DFT results

SCAN+rVV10 predicts that ZrTaFe7 (Cm) has a density of states N(E) averaged over approximately EF ± 0.2 eV of 0.645 states/eV per atom, a DOS spin polarization near EF of -26.19 % and a maximum local spin moment of 2.441 Bohr magnetons.
HSE06 gives M-carbon (C) a calculated minimum vertical band gap of 5.658 eV. In the lab, C (diamond, Fd-3m) shows a smallest direct gap of 7.3 eV (Γ25'v to Γ15c).
DD-r2SCANH gives Cu2O (Pn-3m) (+6.75% shear strain between [110] and [001]) a calculated band gap of 1.72 eV. In the lab, unstrained Cu2O (Pn-3m) shows a band gap of 2.17 eV.
r²SCAN predicts that Fe5Pt4Co (P4/mmm) has a transverse wave speed cT in a polycrystalline solid of 2.547 km s⁻¹ and a Debye temperature from elastic constants of 357.0 K.
PBEsol predicts that Fe5PtPd3Ni (P4mm) (-0.5% biaxial strain in the (100) plane) has a lattice parameter c of 18.16 Å, a ρ of 11.16 g cm⁻³, a mean distance to the closest neighbouring atom of 2.585 Å, a minimum first-shell distance around Pd of 2.631 Å, a longest center-to-vertex distance in the Pd coordination polyhedron of 2.653 Å and a (100) out-of-plane strain of 0.307 %.
HSE06 predicts that ScFeSb (P63mc) (spins ferromagnetic) (remark: doubtful: it includes the strain energy of another functional's geometry) has a ΔEf of -0.52 eV atom⁻¹.
HSE06 gives Cs2CaZn2S4 (C2/m) a calculated minimum vertical band gap of 3.591 eV and a direction-averaged hole mass mh (harmonic mean) of 0.842 mₑ.
TASK gives orthorhombic indium vanadate (+2% biaxial strain in the (001) plane) a calculated band gap of 4.11 eV.
HSEsol gives Ba2Pt3CuSn4 (P-4m2) a density of states N(E) averaged over approximately EF ± 0.2 eV of 0.410 states/eV per atom.
WC gives Be2Ge2P3Bi (C2) (remark: doubtful: the gap is so narrow that the bands may be inverted) a CBM effective mass of 0.30 mₑ.
MACE-MPA-0 (machine-learned potential) gives Pd7AgCuSn3 (Imm2) a lowest zone-center optical phonon frequency (negative if imaginary) of 51.97 cm-1.
TM predicts that Ta3Ni4 (I4/mmm) (+2% uniaxial strain along [100]) has a density of states N(E) averaged over approximately EF ± 0.2 eV of 0.510 states/eV per atom.
rev-vdW-DF2 predicts that VNbO5 (P4/nmm) has a direction-averaged hole mass mh (harmonic mean) of 2.342 mₑ.
PET-OMat-S (machine-learned potential) gives ordered In0.75Ga0.25As0.25Sb0.75 (R3m) (+1.6% biaxial strain in the (10-10) plane) a mean atomic volume of 33.9 Å³ per atom.
optB88-vdW predicts that K2CdPb (Cmcm) has a mean atomic volume of 37.8 Å³ per atom. Experiment gives K2CdPb (Ama2) a volume of 38.04 Å³/atom (diffraction).
HSE06 gives beta-WB (Cmcm) (+0.8% uniaxial strain along [010]) a calculated band gap of 0.00 eV. Experimentally, unstrained WB (Cmcm) has a band gap of 0 eV (a metal, no gap).
r²SCAN predicts that Co2Al2Ge (P-3m1) has a ΔEf of -0.34 eV atom⁻¹.
PBEsol gives KVO2 (C2/m) an avg. NN distance at the V site (6 neighbors) of 2.038 Å.
HSE06 gives Ir7Co (I4/mmm) (remark: doubtful: it includes the strain energy of another functional's geometry) a ΔEf of -0.07 eV atom⁻¹.
r²SCAN predicts that LaNiRuSi2 (P4/nmm) has a mean atomic volume of 16.9 Å³ per atom.
PBEsol gives Ca3MnN3 (Cmcm) (remark: not the ground state) an a of 8.280 Å, a lattice parameter b of 10.11 Å, a lattice parameter c of 4.975 Å, a ρ of 3.464 g cm⁻³ and a mean distance to the closest neighbouring atom of 2.027 Å.
PET-OMat-S (machine-learned potential) predicts that CsMnBiCl6 (P312) (remark: without LO-TO splitting) has a highest phonon wavenumber at q = 0 (without LO–TO splitting) of 245 cm-1.
r2SCAN+D3(BJ) predicts that S (sulphur) (P21/c) (+2% biaxial strain in the (010) plane) (remark: doubtful) has a CBM effective mass of 1.76 mₑ.
HSE06 gives Ru2AgCu3 (Amm2) a lowest zone-center optical phonon frequency (negative if imaginary) of 43.52 cm-1.
r²SCAN gives Co6PtGe4 (P3m1) (-3% biaxial strain in the (0001) plane) a density of states N(E) averaged over approximately EF ± 0.4 eV of 0.596 states/eV per atom, a DOS spin polarization near EF of -36.36 % and a maximum local spin moment of 1.872 Bohr magnetons.
rVV10 gives Ta2ReS6 (Cm) a lowest zone-center optical phonon frequency (negative if imaginary) of 115.6 cm-1.
LDA gives FeIr4Zn2Sn (P4/mmm) a compression modulus of 256 GPa.
PBEsol gives CrAuPd6 (P4/mmm) (remark: not the ground state) a mean atomic volume of 14.6 Å³ per atom.
r2SCAN+D3(BJ) predicts that TiVPtSe6 (Cm) has a ΔEf of -0.82 eV atom⁻¹.
PBEsol predicts that CsAsH (C2/m) has a transverse wave speed cT in a polycrystalline solid of 1.244 km s⁻¹ and a Debye temperature from elastic constants of 136.4 K.
PBEsol gives Ag2CdZn3Ga2S8 (P1) (+3% uniaxial strain along [010], other dimensions held) a CBM effective mass of 0.14 mₑ.
rVV10 gives C6H6S4 (P21) a CBM effective mass of 2.22 mₑ.